Within PET-MAD-S 1.6 (machine-learned potential), orthorhombic Pt2Ni2CuRu3 in Fmmm (+1% biaxial strain in the (001) plane) is found to have a V/N of 13.1 Å³/atom.

Within HSE06, trigonal BaVBiO6 in P312 is found to have a V/N of 15.5 Å³/atom.

trigonal BaMgPd2Al2 in P-3m1 was studied in PBEsol, where its V/N equals 21.7 Å³/atom.

Within PET-MAD-S 1.6 (machine-learned potential), orthorhombic Ga3BP4 in Amm2 is found to have a V/N of 17.9 Å³/atom.

monoclinic Pb5HgSe6 in C2/m was studied in PBEsol, where its V/N equals 27.5 Å³/atom.

Within HSE06, FeAsF6 in R-3 (remark: not the ground state) is found to have a V/N of 14.9 Å³/atom.

Within r2SCAN+SOC, orthorhombic Ta2Nb2CN in Imm2 is found to have a V/N of 13.8 Å³/atom.

Within PBEsol, monoclinic Pb3Sn3SeS5 in Cm (+0.75% biaxial strain in the (100) plane) is found to have a V/N of 25.9 Å³/atom.

Within PBEsol, Ag2PtF6 in R-3 is found to have a V/N of 14.5 Å³/atom.

tetragonal LiCa2PSe in P4/mmm was studied in PET-OMat-S (machine-learned potential), where its V/N equals 26.4 Å³/atom.

Within r2SCAN, monoclinic CaY2F8 in C2/m is found to have a V/N of 15.5 Å³/atom.

MgCdZn2O4 in P3m1 was studied in r2SCAN, where its V/N equals 12.8 Å³/atom.

hexagonal Ta3In3Al2 in P-62m was studied in r2SCAN+SOC, where its V/N equals 18.7 Å³/atom.

CeCoSiGe2 in I4mm was studied in SevenNet-l3i5 (machine-learned potential), where its V/N equals 17.7 Å³/atom.

Within PBEsol, zinc-blende CdS (-1.5% uniaxial strain along [111]) is found to have a V/N of 24.7 Å³/atom. In experiments on unstrained CdS (F-43m), the volume is 24.81 Å³/atom (diffraction).

SnGeO4 in Pmmm (+3% uniaxial strain along [100]) was studied in HSE06, where its V/N equals 10.8 Å³/atom.

vacancy-ordered double perovskite Cs2HfBr6 in Fm-3m was studied in r2SCAN, where its V/N equals 36.7 Å³/atom.

HfWS2Te2 in P-6m2 was studied in rVV10, where its V/N equals 24.3 Å³/atom.

monoclinic Nb2Ta in C2/m (+1.5% uniaxial strain along [100]) was studied in MS1, where its V/N equals 17.8 Å³/atom.

Within WC, CdHfN2 in R-3m (+0.8% biaxial strain in the (0001) plane) is found to have a V/N of 12.7 Å³/atom.

Within WC, orthorhombic BaMg2O3 in Immm is found to have a V/N of 13.4 Å³/atom.

Within r2SCAN+SOC, rhombohedral Ba2AuCu2 in R-3m is found to have a V/N of 32.8 Å³/atom.

monoclinic YScGe2O7 in C2 (-0.8% biaxial strain in the (001) plane) was studied in r2SCAN+D3(BJ)-ATM, where its V/N equals 12.9 Å³/atom.

Within TPSS, trigonal TiZrV2N4 in P3m1 is found to have a V/N of 11.6 Å³/atom.

Within TM, tetragonal TaNbRu3Co3 in P4mm is found to have a V/N of 13.1 Å³/atom.

orthorhombic MgZn in Cmcm was studied in r2SCAN, where its V/N equals 17.7 Å³/atom.

KLi2As in Pmmn was studied in PBEsol+D3(BJ), where its V/N equals 21.1 Å³/atom.

Within PBEsol, orthorhombic Sr3PbO4 in Amm2 (+4.5% biaxial strain in the (100) plane) is found to have a V/N of 18.1 Å³/atom.

Within r2SCAN, orthorhombic WTaC2 in Pmm2 is found to have a V/N of 10.9 Å³/atom.

Within r2SCAN+D3(BJ), orthorhombic Zr2TiN3 in Immm is found to have a V/N of 11.2 Å³/atom.

hexagonal Sb2Te in P-3m1 was studied in rev-vdW-DF2, where its V/N equals 32.0 Å³/atom.

monoclinic YCuSnS3 in P21/m was studied in PBEsol, where its V/N equals 20.7 Å³/atom.